Crystal, Space group, Case, Method, Remark, Static ε_r, measured
lithium rubidium sulphate (RbLiSO4), "F-43m, No. 216", -, DFT-PBEsol, -, 7.8, -
Na2CdGeS4, "I-4, No. 82", -, DFT-r2SCAN, -, 7.8, -
beta-Y2Si2O7, C2/m, -, r2SCAN+D3(BJ)-ATM, -, 8.6, -
CsLiZnSe2, "I-4m2, No. 119", constrained to the CsLiZnS2 lattice, DFT-PBEsol, -, 8.8, -
AgAl3As2Te2, "P-4m2, No. 115", -, DFT-PBEsol, doubtful, 11.4, -
MgSc2HfO6, R3, -, DFT-r2SCAN, -, 16.6, -
brownmillerite C2A, -, -, DFT-PBEsol, -, 12.3, -
CaNa2SiSTe3, Cm, -, DFT-r2SCAN, -, 15.5, -
SrPbSO6, "P312, No. 149", -, DFT-PBEsol, -, 15.2, -
BaAg2S2, "P-3m1, No. 164", -, DFT-r2SCAN, -, 15.0, -
potassium tellurate(VI) (K2TeO4), "I4/mmm, No. 139", -, r2SCAN+D3(BJ), -, 11.7, -
MgInAlTe4, I-4, -2% uniaxial strain along [100], DFT-r2SCAN, -, 9.5, -
calcium wolframate (CaWO4), "I4_1/a, No. 88", uniaxially strained by +1% along [001], DFT-r2SCAN, -, 10.3, "unstrained CaWO4 (I41/a): static permittivity = 10.7 (powder, microwave permittivity measurement)"
Th2NAsO, "P3m1, No. 156", "+1.5% (0001) biaxial strain, out-of-plane dimension fixed", r2SCAN+D3(BJ)-ATM, -, 26.4, -
Li7O2I3, "I4/mmm, No. 139", -, DFT-r2SCAN, -, 11.0, -
AlSiP, Cm, -, DFT-r2SCAN, -, 10.4, -